DFT results

O2Sr (space group I4/mmm) by r2SCAN+rVV10 => calculated band gap 3.41 eV
TlSe-type InSe2Tl, using the r2SCAN-rVV10 relaxed structure by an optimally tuned hybrid with spin-orbit coupling => calculated band gap 1.06 eV; vs experiment: band gap 1.21 eV (single crystal, indirect)
tetragonal KO2 (space group I4/mmm) by HSE06 => calculated band gap 1.95 eV
K2Te (space group Fm-3m), using the r2SCAN-rVV10 relaxed structure by QSGW with the vertex => calculated band gap 4.34 eV
cubic Cl3CsSn by BLYP => calculated band gap 1.42 eV; vs experiment: optical gap 2.83 eV (at room temperature, by diffuse reflectance, on a powder)
orthorhombic perovskite O3PbSr by vdW-DF3-opt2 => calculated band gap 0.85 eV; vs experiment: band gap 1.76 eV (optical)
Mn3Ta2O8 (space group I41/a) by BLYP => calculated band gap 1.44 eV
KBO2 (space group R-3c) by optB86b-vdW => calculated band gap 4.33 eV
YCd4O(BO3)3 (space group Cm), on the r2SCAN structure by G0W0 from PBE => calculated band gap 4.00 eV
spinel Cr2Se4Zn, structure from r2SCAN relaxation by r2SCANh => calculated band gap 1.28 eV; vs experiment: band gap 1.28 eV (cubic normal spinel, single crystal, 300 K, optical)
EuB6 (space group Pm-3m) by optB86b-vdW => calculated band gap 0.00 eV
SrBi2Nb2O9 (space group Cmc21) by r²SCAN => calculated band gap 2.79 eV; vs experiment: band gap 3.43 eV (orthorhombic)
jalpaite (Ag3CuS2), structure from r2SCAN relaxation by LC-ωPBE => calculated band gap 5.63 eV; vs experiment: band gap 1.05 eV (room-temperature tetragonal, powder, 300 K, diffuse reflectance)
Sn2P2Se6 (space group P21/c), on the r2SCAN+rVV10 structure by HISS => calculated band gap 1.93 eV; vs experiment: band gap 1.73 eV (single crystal)
B6Ca10Ge16O51 (space group Pba2), structure from r2SCAN relaxation by mBJ => calculated band gap 5.15 eV
diamond cubic Si (space group Fd-3m), structure from r2SCAN relaxation by HSE06 with spin-orbit coupling => calculated band gap 1.12 eV; vs experiment: band gap 1.17 eV (indirect)